Calculated properties

At the sX-LDA level, orthorhombic sodium bismuth titanium oxide (NaBiTi2O6) (Imm2) shows a computed smallest valence-to-conduction band gap at the same k-point of 3.939 eV. In experiments on Bi0.5Na0.5TiO3 (rhombohedral perovskite, R3c), the band gap is 3.07 eV (powder, UV-vis absorption).